{"formula": "Al3As2Sb", "sg": "P3m1", "case": "(11-20) surface, 8.3 Å film", "xc": "PBE", "electron affinity χ [eV]": 4.23}
{"formula": "indium nitride", "case": "(11-20)-oriented surface, 5.3 Å film", "xc": "PBE+D4", "electron affinity χ [eV]": 4.78, "experiment": "InN (P63mc): electron affinity = 5.7 eV"}
{"formula": "ordered KO3Br0.5Cl0.5", "sg": "R3m", "case": "iodine incorporated on the chlorine sublattice, 1 in 4", "xc": "HSE06@PBE", "computed max. energy gap near EF [eV]": 4.978, "computed occupied-unoccupied gap [eV]": 4.978}
{"formula": "Sc3Ga2B4Al3N12", "sg": "P3", "xc": "r2SCAN", "V/N [A^3/atom]": 9.8}
{"formula": "Al2Cu", "case": "(100) film, about 13 Å thick, with Ir for the outermost Cu", "xc": "PBE", "remark": "doubtful", "electron work function [eV]": 4.36}
{"formula": "ZrNiGeSi", "sg": "Pm", "case": "antimony incorporated on the silicon sublattice (4-fold site), 25% Sb", "xc": "PBEsol", "electronic density of states near the Fermi level (within about 0.4 eV) [states/eV per atom]": 0.546}
{"formula": "ordered Si0.5Ge0.5", "sg": "P-6m2", "case": "iron incorporated on the silicon sublattice, 1 in 18", "xc": "r2SCAN", "M_tot per cell [μB]": 4, "largest local magnetic moment (spin contribution) [μB]": 3.113}
{"formula": "HfNbCN", "sg": "R3m", "case": "silicon incorporated on the carbon sublattice, under +1.5% of biaxial strain in the (0001) plane, 1 in 7", "xc": "PBE", "electronic density of states near the Fermi level (within about 0.4 eV) [states/eV per atom]": 0.326}
{"formula": "YScN2", "sg": "P4/mmm", "case": "(110)-oriented surface, 7.0 Å film", "xc": "PET-OMAD-S (machine-learned potential)", "γ_surf [J/m^2]": 1.10}
{"formula": "PtPdNi2Si2", "sg": "P3m1", "case": "(11-20) surface, 7.7 Å film", "xc": "PBEsol", "remark": "doubtful: it includes the strain energy of another functional's geometry", "γ_surf [J/m^2]": 1.81}
{"formula": "Cu2Bi2Al2S3Cl8", "sg": "P63/m", "case": "Sb substituting for Bi, 1 in 4", "xc": "LDA", "remark": "doubtful: it includes the strain energy of another functional's geometry", "energy of substitution [eV]": 0.31}
{"formula": "CrAsBr", "sg": "P3m1", "case": "ultrathin sheet, 1 layer", "xc": "rev-vdW-DF2", "remark": "doubtful", "ionization potential [eV]": 5.54}
{"formula": "YScSiO5", "sg": "C2", "case": "neutral yttrium self-interstitial, 32-atom cell", "xc": "r2SCAN+rVV10", "M_tot per cell [μB]": 1, "largest local magnetic moment (spin contribution) [μB]": 0.377}
{"formula": "thallium arsenic selenide", "sg": "R3m", "xc": "PET-OMAD-S (machine-learned potential)", "V/N [A^3/atom]": 27.8, "experiment": "volume = 28.50 Å³/atom (diffraction)"}
{"formula": "AuBe5-type ZrNi5", "sg": "F-43m", "case": "niobium incorporated on the zirconium sublattice, 1 in 4", "xc": "r2SCAN", "largest local magnetic moment (spin contribution) [μB]": 0.539}
{"formula": "ZrNi2", "sg": "Fd-3m", "case": "neutral missing nickel atom, 24-atom cell, Ni-rich", "xc": "SevenNet-l3i5 (machine-learned potential)", "formation enthalpy [eV]": 1.92}
{"formula": "indium antimonide", "sg": "Pa-3", "case": "(001)-oriented surface, 11.9 Å film", "xc": "PBEsol", "remark": "doubtful: the gap is so narrow that the bands may be crossed or inverted", "computed energy band gap [eV]": 0.07, "experiment": "bulk InSb (sphalerite, F-43m): band gap = 0.18 eV (at Γ)"}
{"formula": "Cd5S2Se2Te", "sg": "I-4m2", "case": "(100) surface, 6.5 Å film", "xc": "HSEsol", "ionization potential [eV]": 5.88}
{"formula": "ordered Mg0.5Zn0.5O", "case": "thin (110)-oriented layer, about 8 Å thick ({100} on the underlying cubic axes)", "xc": "PBE0@PBE", "electron affinity χ [eV]": 2.54}
{"formula": "Mg3Au", "sg": "P63/mmc", "case": "(0001) surface, 8.6 Å film", "xc": "LDA", "electronic density of states near the Fermi level (within about 0.2 eV) [states/eV per atom]": 0.368}
{"formula": "TaTiSi2", "sg": "R-3m", "case": "(11-20)-oriented surface, 7.1 Å film", "xc": "PBEsol", "electronic density of states near the Fermi level (within about 0.2 eV) [states/eV per atom]": 0.754}
{"formula": "NbW2Mo3", "sg": "Cmm2", "case": "(010)-oriented surface, 4.5 Å film", "xc": "r2SCAN", "computed energy band gap [eV]": 0.00}
{"formula": "MgZnTe2", "sg": "R3m", "case": "Ag substituting for Zn (site 1 of 2), 1 in 8", "xc": "PBE+D3(BJ)", "remark": "doubtful: it includes the strain energy of another functional's geometry", "energy of substitution [eV]": 1.38}
{"formula": "Li3Ag", "sg": "Fm-3m", "case": "neutral lithium on the silver site, 32-atom cell", "xc": "LDA", "electronic density of states near the Fermi level (within about 0.4 eV) [states/eV per atom]": 0.376}